DFT results

## CdHgMg<sub>2</sub>S<sub>4</sub> (I-42m, #121)
r2SCAN+rVV10, at 300 K with vibrations results
vibrationally corrected r²SCAN volume at 300 K: 23.97 Å³/atom

## MoTi<sub>4</sub>C<sub>5</sub> (P6<sub>3</sub>/mmc, #194)
r2SCAN, at 300 K with vibrations results
vibrationally corrected r²SCAN volume at 300 K: 10.21 Å³/atom

## Pd<sub>2</sub>ScCa (Fm-3m, #225)
r2SCAN, at 300 K with vibrations results
vibrationally corrected r²SCAN volume at 300 K: 19.68 Å³/atom

## scheelite HfGeO<sub>4</sub>
r2SCAN, at 300 K with vibrations results
vibrationally corrected r²SCAN volume at 300 K: 10.42 Å³/atom
experiment: volume = 10.34 Å³/atom (diffraction)

## V<sub>2</sub>OF<sub>5</sub> (P1, #1)
r2SCAN, at 300 K with vibrations results
vibrationally corrected r²SCAN volume at 300 K: 12.77 Å³/atom

## Ti<sub>3</sub>ScN<sub>4</sub> (R-3m, #166)
r2SCAN, at 300 K with vibrations results
vibrationally corrected r²SCAN volume at 300 K: 9.99 Å³/atom

## Ga<sub>2</sub>S<sub>3</sub> (R-3c, #167)
r2SCAN, at 300 K with vibrations results
vibrationally corrected r²SCAN volume at 300 K: 18.42 Å³/atom
experiment: Ga2S3 (Cc): volume = 21.34 Å³/atom (294 K, diffraction)

## YGd<sub>3</sub>O<sub>6</sub> (R-3, #148)
r2SCAN, at 300 K with vibrations results
vibrationally corrected r²SCAN volume at 300 K: 15.72 Å³/atom

## M-type GdTaO4 (C2/c)
r2SCAN, at 300 K with vibrations results
vibrationally corrected r²SCAN volume at 300 K: 12.77 Å³/atom
experiment: GdTaO4 (P2/c): volume = 12.61 Å³/atom (diffraction)

## CsCl-type AlIr
r2SCAN, at 300 K with vibrations results
vibrationally corrected r²SCAN volume at 300 K: 13.52 Å³/atom

## Al<sub>3</sub>Ni<sub>4</sub>Ta (Im-3m, #229)
r2SCAN, at 300 K with vibrations results
vibrationally corrected r²SCAN volume at 300 K: 12.71 Å³/atom

## quaternary Heusler SnNiCoMn
r2SCAN, at 300 K with vibrations results
vibrationally corrected r²SCAN volume at 300 K: 13.91 Å³/atom